1. cubic GaAs: revTPSS elastic constant C33 106 GPa, elastic constant C44 54.0 GPa, elastic constant C66 54.0 GPa; vs experimental value: C44 59.4 GPa (at room temperature, on a single crystal)
2. cubic Laves phase Al2La: PBE0 elastic constant C33 152 GPa, elastic constant C44 40.9 GPa, elastic constant C66 40.9 GPa